Experimentally, undoped ScVO4 (I41/amd) has an optical gap of 3.49 eV (77 K, lowest band of the luminescence excitation spectrum). Calculations on Pb at the vanadium position (Pb_V) in scheelite-type scandium vanadate (space group I41/a) (1-in-4 replacement) with DFT-PBEsol yield a computed largest energy gap near the Fermi level of 2.197 eV and a computed gap between the highest occupied and lowest unoccupied levels of 0.000 eV. Experimentally, undoped Mg3V2O8 (Cmce) has an optical gap of 3.85 eV (fundamental absorption boundary, optical absorption). With SCAN0, we obtain for Ir at the vanadium position (Ir_V) in Mg3V2O8 (magnesium orthovanadate) (space group Cmce) (1-in-4 replacement) a computed largest energy gap near the Fermi level of 3.832 eV and a computed gap between the highest occupied and lowest unoccupied levels of 3.832 eV. With r2SCAN+D3(BJ)-ATM, we obtain for InSiTe3 (space group P-31m) a computed largest energy gap near the Fermi level of 0.695 eV and a computed gap between the highest occupied and lowest unoccupied levels of 0.695 eV. Measurements on undoped ZnV2O6 (C2/m) find a band gap of 2.09 eV (powder, diffuse reflectance). Calculations on a neutral He interstitial in ZnV2O6 (space group Amm2) (36-atom cell) with hybrid DFT (HSE06) yield a computed largest energy gap near the Fermi level of 3.309 eV and a computed gap between the highest occupied and lowest unoccupied levels of 3.309 eV. With hybrid DFT (HSE06), we obtain for As at the S position (As_S) (site 2 of 3) in AlPS3Se (space group P1) (1-in-18 replacement) a computed largest energy gap near the Fermi level of 1.817 eV, a computed gap between the highest occupied and lowest unoccupied levels of 1.817 eV, a total spin moment per cell of 1 μ_B and a largest local magnetic moment (spin contribution) of 0.385 μ_B. Calculations on Ba5B4O10F2 (space group C2/c) with DFT (r2SCAN) yield a computed largest energy gap near the Fermi level of 5.287 eV and a computed gap between the highest occupied and lowest unoccupied levels of 5.287 eV. Calculations on Mo substituting for W in SrWF5 (space group C2/c) (1 in 4) with HSEsol (remark: doubtful: a hybrid seldom loses a moment, so this one has probably kept a false state from its start) yield a computed largest energy gap near the Fermi level of 2.897 eV, a computed gap between the highest occupied and lowest unoccupied levels of 2.897 eV, a total spin moment per cell of 0.000 μ_B and a largest local magnetic moment (spin contribution) of 2.595 μ_B. Calculations on a neutral In vacancy (V_In) (site 1 of 4) in GaIn4PSb4 (space group Cm) (supercell of 30 atoms) with hybrid DFT (HSE06) yield a computed largest energy gap near the Fermi level of 0.515 eV and a computed gap between the highest occupied and lowest unoccupied levels of 0.000 eV. With B1WC, we obtain for AgInSeO5 (space group C2/c) a computed largest energy gap near the Fermi level of 1.958 eV and a computed gap between the highest occupied and lowest unoccupied levels of 1.958 eV. With hybrid DFT (HSE06), we obtain for inverse perovskite InTi3N (remark: doubtful) a computed largest energy gap near the Fermi level of 0.312 eV. With hybrid DFT (HSE06), we obtain for Sb at the P position (Sb_P) (site 4 of 4) in In7P4As3 (space group P1) (1-in-8 replacement) a computed largest energy gap near the Fermi level of 0.774 eV and a computed gap between the highest occupied and lowest unoccupied levels of 0.774 eV. Calculations on Si at the Ga position (Si_Ga) in Al3GaBAs5 (space group R3m) (1-in-4 replacement) with DFT (LDA) yield a computed largest energy gap near the Fermi level of 0.504 eV and a computed gap between the highest occupied and lowest unoccupied levels of 0.000 eV. With SCAN0, we obtain for a neutral F interstitial (F_i) in Ba2KO6I (space group R-3) (supercell of 30 atoms) (remark: doubtful) a computed largest energy gap near the Fermi level of 3.981 eV. Calculations on Br substituting for Se (next to 2 Ag, 3 Ca and 1 Y) in Ca2YAgSe4 (space group P2/m) (1 in 16) with DFT-PBEsol yield a computed largest energy gap near the Fermi level of 0.730 eV and a computed gap between the highest occupied and lowest unoccupied levels of 0.000 eV. With HISS, we obtain for double perovskite YBa2SbO6 (space group Fm-3m) a computed largest energy gap near the Fermi level of 7.094 eV and a computed gap between the highest occupied and lowest unoccupied levels of 7.094 eV. Calculations on a neutral Al vacancy (site 2 of 3) in In4Al3P7 (space group R3m) (42-atom cell) with r2SCAN+D4 (remark: doubtful: the moment doesn't fit the electron count, so bands are partly filled on this k-mesh) yield a computed largest energy gap near the Fermi level of 0.383 eV and a computed gap between the highest occupied and lowest unoccupied levels of 0.000 eV.